We ran PW91 on PbSrHfNbO6 [F-43m] (-1.5% biaxial strain in the (001) plane, other dimensions held) and found that its near-Fermi-level density of states (DOS, window half-width ≈ 0.2 eV) is 0.315 states/eV per atom.
We ran DFT-PBEsol on LiPd [R-3m] and found that its near-Fermi-level density of states (DOS, window half-width ≈ 0.2 eV) is 0.340 states/eV per atom, its average Fermi velocity is 7.320 10⁵ m/s, its shear modulus (VRH average) is 37.58 GPa, its Young's modulus (Voigt–Reuss–Hill average) is 99.27 GPa, its total-energy difference E − E_P-6m2 is 2.17 meV/atom and its ν$_{VRH}$ is 0.321.
When PtNi$_{3}$Al$_{4}$ [P4/mmm] (+5.4% shear strain between [001] and [110]) is calculated with LDA (VWN), the near-Fermi-level density of states (DOS, window half-width ≈ 0.2 eV) is 0.402 states/eV per atom.
When GaSe [P6$_{3}$/mmc] (+2% biaxial strain in the (11-20) plane) is calculated with rev-vdW-DF2, the near-Fermi-level density of states (DOS, window half-width ≈ 0.2 eV) is 0.310 states/eV per atom, the E$_{strained}$ − E$_{unstrained}$ is 8.055 meV/atom and the mean in-plane stress σ$_{∥}$ (positive = tensile) is 2.458 GPa.
We ran DFT (LDA) on BiSbTe$_{3}$ [C2/m] (remark: doubtful) and found that its near-Fermi-level density of states (DOS, window half-width ≈ 0.2 eV) is 0.052 states/eV per atom.
We ran revPBE on Rb$_{2}$BiPb$_{3}$ [R-3m] (on the lattice of K2BiPb3) (remark: doubtful) and found that its near-Fermi-level density of states (DOS, window half-width ≈ 0.2 eV) is 0.521 states/eV per atom.
When AuAlCl$_{4}$ [R-3m] is calculated with PBE+D3, the near-Fermi-level density of states (DOS, window half-width ≈ 0.2 eV) is 1.095 states/eV per atom.
When ZrSe2 [Fm-3m] is calculated with DFT (r2SCAN) (remark: doubtful), the near-Fermi-level density of states (DOS, window half-width ≈ 0.2 eV) is 0.260 states/eV per atom.
When ZrIn [Pm-3m] is calculated with DFT-PBEsol, the near-Fermi-level density of states (DOS, window half-width ≈ 0.2 eV) is 1.304 states/eV per atom and the average Fermi velocity is 3.191 10⁵ m/s.
We ran DFT-PBEsol on W5Mo [Cmmm] (-3% uniaxial strain along [100], other dimensions held) (remark: doubtful: the k-mesh, or the interpolation on it, may be too coarse) and found that its near-Fermi-level density of states (DOS, window half-width ≈ 0.2 eV) is 0.506 states/eV per atom.
We ran rev-vdW-DF2 on CuGeSb$_{2}$Te$_{5}$ [P3m1] (-1% uniaxial strain along [1-100]) and found that its near-Fermi-level density of states (DOS, window half-width ≈ 0.2 eV) is 0.459 states/eV per atom, its E$_{strained}$ − E$_{unstrained}$ is 0.264 meV/atom and its longitudinal stress in uniaxial tension (+) or compression (−) is -0.366 GPa.
When TiNiSi$_{4}$ [Amm2] is calculated with DFT (LDA), the near-Fermi-level density of states (DOS, window half-width ≈ 0.2 eV) is 0.558 states/eV per atom.
We ran DFT-PBE on MoN [P63/mmc] (-1% biaxial strain in the (0001) plane) and found that its near-Fermi-level density of states (DOS, window half-width ≈ 0.2 eV) is 0.389 states/eV per atom, its E$_{strained}$ − E$_{unstrained}$ is 4.881 meV/atom and its mean in-plane stress σ$_{∥}$ (positive = tensile) is -7.422 GPa.
When fluorite-type NiSi$_{2}$ is calculated with PBE+SOC, the near-Fermi-level density of states (DOS, window half-width ≈ 0.2 eV) is 0.296 states/eV per atom and the average Fermi velocity is 6.589 10⁵ m/s.
We ran revPBE on Re3Ir5 [Pmm2] and found that its near-Fermi-level density of states (DOS, window half-width ≈ 0.2 eV) is 0.710 states/eV per atom.
We ran DFT-PBEsol on CoPt$_{3}$GeSi$_{3}$ [Pm] and found that its near-Fermi-level density of states (DOS, window half-width ≈ 0.2 eV) is 0.297 states/eV per atom.
When Ti$_{2}$N [R-3m] is calculated with DFT-PBE, the near-Fermi-level density of states (DOS, window half-width ≈ 0.2 eV) is 0.832 states/eV per atom, the average Fermi velocity is 2.932 10⁵ m/s, the polarization-averaged intraband plasma energy is 4.323 eV, the in-plane Drude plasma frequency is 4.127 eV, the Drude ħω_p (c-axis component) is 4.690 eV and the orientation-averaged ρλ product is 8.845 10⁻¹⁶ Ω m².
When ε-NbN [P6$_{3}$/mmc] is calculated with DFT-PBE, the near-Fermi-level density of states (DOS, window half-width ≈ 0.2 eV) is 0.642 states/eV per atom.
We ran DFT-PBE on ZrSnSe$_{4}$ [P2/m] (remark: doubtful: the k-mesh, or the interpolation on it, may be too coarse) and found that its near-Fermi-level density of states (DOS, window half-width ≈ 0.2 eV) is 0.232 states/eV per atom.
When GeV$_{3}$C$_{3}$Sn [P3m1] is calculated with rVV10, the near-Fermi-level density of states (DOS, window half-width ≈ 0.2 eV) is 0.690 states/eV per atom.
We ran DFT-PBEsol on MnFeNi$_{6}$ [P4/mmm] (+3.6% biaxial strain in the (110) plane, other dimensions held) and found that its near-Fermi-level density of states (DOS, window half-width ≈ 0.2 eV) is 0.756 states/eV per atom, its spin polarization P close to the Fermi level is -42.72 %, its maximum atom-resolved spin moment is 3.362 μ_B, its E$_{strained}$ − E$_{unstrained}$ is 40.13 meV/atom and its mean in-plane stress σ$_{∥}$ (positive = tensile) is 15.19 GPa.
We ran r²SCAN+rVV10 on simple cubic As and found that its near-Fermi-level density of states (DOS, window half-width ≈ 0.2 eV) is 0.395 states/eV per atom, its average Fermi velocity is 16.52 10⁵ m/s, its shear modulus (VRH average) is 44.94 GPa, its Young's modulus (Voigt–Reuss–Hill average) is 115.0 GPa, its total-energy difference E − E_Cmce is 120.4 meV/atom and its ν$_{VRH}$ is 0.280. Experimentally, As (R-3m) has a Young's modulus of 39 GPa.
We ran TPSS on Ge$_{5}$Si$_{2}$C [P3m1] (remark: doubtful) and found that its near-Fermi-level density of states (DOS, window half-width ≈ 0.2 eV) is 0.061 states/eV per atom.
We ran DFT (LDA) on Sn2CGe [R3m] (+2% uniaxial strain along [1-100], other dimensions held) and found that its near-Fermi-level density of states (DOS, window half-width ≈ 0.2 eV) is 0.165 states/eV per atom, its average Fermi velocity is 4.276 10⁵ m/s, its E$_{strained}$ − E$_{unstrained}$ is 3.122 meV/atom and its longitudinal stress in uniaxial tension (+) or compression (−) is 2.276 GPa.
When CsCl-type CoSi [Pm-3m] is calculated with DFT-PBE, the near-Fermi-level density of states (DOS, window half-width ≈ 0.2 eV) is 0.855 states/eV per atom, the spin polarization P close to the Fermi level is -56.06 %, the maximum atom-resolved spin moment is 0.582 μ_B and the total-energy difference E − E_P213 is 209.8 meV/atom.
When CoFe [Pm-3m] is calculated with RPBE, the near-Fermi-level density of states (DOS, window half-width ≈ 0.2 eV) is 0.645 states/eV per atom, the spin polarization P close to the Fermi level is -55.90 % and the maximum atom-resolved spin moment is 2.884 μ_B. When it is measured, the ordered moment is 2.9 μB (for Fe).
When PtNiSi2 [P4mm] (+3% uniaxial strain along [100], other dimensions held) is calculated with rev-vdW-DF2, the near-Fermi-level density of states (DOS, window half-width ≈ 0.2 eV) is 0.274 states/eV per atom, the average Fermi velocity is 5.590 10⁵ m/s, the E$_{strained}$ − E$_{unstrained}$ is 7.233 meV/atom and the longitudinal stress in uniaxial tension (+) or compression (−) is 5.586 GPa.
When NaCrWS$_{4}$ [P2/m] is calculated with DFT (r2SCAN), the near-Fermi-level density of states (DOS, window half-width ≈ 0.2 eV) is 0.246 states/eV per atom, the spin polarization P close to the Fermi level is -63.11 % and the maximum atom-resolved spin moment is 2.679 μ_B.
We ran vdW-DF-cx on 3R-TaS2 [R3m] and found that its near-Fermi-level density of states (DOS, window half-width ≈ 0.2 eV) is 0.746 states/eV per atom, its average Fermi velocity is 2.752 10⁵ m/s, its polarization-averaged intraband plasma energy is 3.037 eV, its in-plane Drude plasma frequency is 3.691 eV, its Drude ħω_p (c-axis component) is 0.656 eV and its orientation-averaged ρλ product is 16.17 10⁻¹⁶ Ω m². Measurements on TaS2 (P63/mmc) find a plasma energy of 2.98 eV (roughly, in the basal plane, from the integrated optical conductivity, on a single crystal) and a plasma energy of 2.98 eV (single crystal, in the basal plane, in-plane reflectivity).
When Pd$_{2}$Ge [P6$_{3}$/mmc] (at 6 GPa) is calculated with WC, the near-Fermi-level density of states (DOS, window half-width ≈ 0.2 eV) is 0.526 states/eV per atom.
We ran SCAN on HfVWC$_{2}$ [R3m] and found that its near-Fermi-level density of states (DOS, window half-width ≈ 0.2 eV) is 0.289 states/eV per atom.
We ran rVV10 on Mn$_{2}$Ge$_{2}$Se$_{2}$TeS [Pm] (remark: not the ground state; doubtful) and found that its near-Fermi-level density of states (DOS, window half-width ≈ 0.2 eV) is 0.205 states/eV per atom and its spin polarization P close to the Fermi level is -31.32 %.